Computed values

Crystal, Symmetry, System, Functional, Remark, Highest-frequency Γ mode without LO–TO splitting [cm-1], observed
InGeSb2, R-3m, -, HSE, without LO-TO splitting, 130, -
BSi2As, I-42d, +0.5% biaxial strain in the (100) plane, MACE-MPA-0 (machine-learned potential), without LO-TO splitting, 420, -
tetragonal In3LaPt, "I4mm, #107", -1% biaxial strain in the (001) plane, HSE, without LO-TO splitting, 192, -
W2AlRh, Pmm2, -, PET-OMat-S (machine-learned potential), without LO-TO splitting, 324, -
Cu2SnTe3, Imm2, at 4.5 GPa, PET-OMat-S (machine-learned potential), without LO-TO splitting, 206, -
WRu4Al3, I4/mmm, -0.75% uniaxial strain along [100], GGA-PBEsol, without LO-TO splitting, 374, -
tetragonal GaHf2, "I4/mmm, #139", -, N12, without LO-TO splitting, 173, -
TaTiN2, Pmma, -, GGA-PBEsol, without LO-TO splitting, 598, -
monoclinic MoNb3W4, "Cm, #8", -0.75% biaxial strain in the (001) plane, PET-MAD-S 1.6 (machine-learned potential), without LO-TO splitting, 235, -
tetragonal Br2Cl2Cs2Zn, "I4/mmm, #139", -, r2SCAN+D3(BJ), without LO-TO splitting, 177, -
tetragonal HfMo4N4Zr3, "I4mm, #107", -, GGA-PBEsol, without LO-TO splitting, 579, -
rhombohedral Pb3S3SeZn, "R3m, #160", -, MACE-MPA-0 (machine-learned potential), doubtful: this method may have relaxed the cell to another structure than the given one; without LO-TO splitting, 261, -
tetragonal As2Cu3W, "P-4m2, #115", -, GGA-PBEsol, without LO-TO splitting, 253, -
tetragonal AgAl2LiTe4, "I-4, #82", -, r²SCAN, without LO-TO splitting, 327, -
rhombohedral Ba2GaPd, "R3m, #160", -, r²SCAN, without LO-TO splitting, 157, -
Ag2Ga2GeO6, C2/m, at 6 GPa, PET-OMAD-S (machine-learned potential), without LO-TO splitting, 651, -
CoAlSi, P21/m, -, HSE, without LO-TO splitting, 463, -
rhombohedral Li3NbS3Te, "R3m, #160", -, r²SCAN, without LO-TO splitting, 477, -
W2Ga, I4/mcm, -, PET-OMat-S (machine-learned potential), without LO-TO splitting, 328, -
SrYAuS3, Cmcm, -, r²SCAN, without LO-TO splitting, 306, -
tetragonal B2CoLaRu, "I-4m2, #119", -, HSE12s, without LO-TO splitting, 659, -
ZrW2Mo5, I4/mmm, on the lattice of TaW2Mo5, r²SCAN, without LO-TO splitting, 275, -
CdHg4Zn3Te8, P3m1, -, r²SCAN, without LO-TO splitting, 185, -
trigonal Cs2F6Pb, "P-3m1, #164", -, LDA, without LO-TO splitting, 507, -
orthorhombic Cd2HgSSe3Zn, "Pmm2, #25", -2.4% biaxial strain in the (001) plane, Stillinger-Weber (force field), without LO-TO splitting, 432, -
orthorhombic Al2B2InN5, "Imm2, #44", -3% uniaxial strain along [001], r²SCAN, without LO-TO splitting, 958, -
TiZrCrMo3, R3m, -, HSE, without LO-TO splitting, 349, -
monoclinic Al2Au2Se3Te, "C2, #5", -, r²SCAN, without LO-TO splitting, 365, -
orthorhombic stannic sulfide, "Ibam, #72", -, LDA, without LO-TO splitting, 388, "SnS2 (P-3m1): highest zone-centre phonon = 339 cm⁻¹ (single crystal, room-temperature far-infrared reflectivity)"
tetragonal Ru3Zr5, "P4/mmm, #123", -1.5% uniaxial strain along [110], CHGNet 0.3.0 (machine-learned potential), without LO-TO splitting, 172, -
rhombohedral Co4Fe, "R-3m, #166", -, r²SCAN, without LO-TO splitting, 309, -
orthorhombic AgAu4Sn3, "Pmm2, #25", -2% uniaxial strain along [001], PET-OMat-S (machine-learned potential), without LO-TO splitting, 165, -